r2SCAN+rVV10 run on Ga₂GeCl₈ (C2/m) finished: chlorine 3p occupation number per atom = 5.3, band center ε_3p − E_VBM of occupied Cl states = -2.22 eV
r2SCAN with spin–orbit coupling run on ordered Mg₀.₅Hg₀.₅S (R3m) finished: valence-band spin splitting = 7 meV, valence-band spin-splitting coefficient α = 0.31 eV Å, energy separation of the spin-split conduction bands = 0.00 meV, coefficient α of the linear-in-k spin splitting in the conduction band = 0.14 eV Å
r2SCAN meta-GGA run on NiMg₃Ba (Pm3̄m) finished: Ba-5d N(E_F) per eV per Ba atom = 1.38, Ni-3d N(E_F) per eV per Ni atom = 0.28
r2SCAN meta-GGA run on MnMgB₄ (Cmmm) finished: real relative permittivity (n² − k²) at 633 nm = 13, imaginary part of the relative permittivity at 633 nm = 18
r2SCAN meta-GGA run on moganite (SiO2) (C2/c) finished: B/G ratio = 0.89, longitudinal sound velocity = 4.98 km s⁻¹, shear sound velocity = 3.34 km s⁻¹, average sound velocity = 3.65 km s⁻¹, Debye temperature θ_D = 466 K, κ_min = 1.2 W/mK; vs experiment: SiO2 (P42/mnm): mean speed of sound 7.864 km/s (measured elastic constants); SiO2 (amorphous): transverse speed of sound 3764 m/s (293 K, fused silica); SiO2 (quartz, P3121): longitudinal speed of sound 5.73 km/s (natural quartz), Debye temperature 560 K (single crystal, low-temperature limit)
r2SCAN meta-GGA run on Pd4Ag4Au (I4/mmm) finished: density of states at the Fermi energy including spin-orbit interaction = 0.35 per eV per atom
HSE06 hybrid DFT run on C₁₅H₁₄Cl₂N₂O₂ (P1̄) finished: computed band gap E_g = 4.20 eV
r2SCAN+rVV10 run on Na₃NpO₄(OH)₂·6H₂O (C2/c) finished: neptunium 6d occupation number per atom = 1.8, band center ε_6d − E_VBM of occupied Np states = -2.97 eV, neptunium 5f occupation number per atom = 3.6, band center ε_5f − E_VBM of occupied Np states = -1.59 eV, oxygen 2p occupation number per atom = 4.9, band center ε_2p − E_VBM of occupied O states = -2.70 eV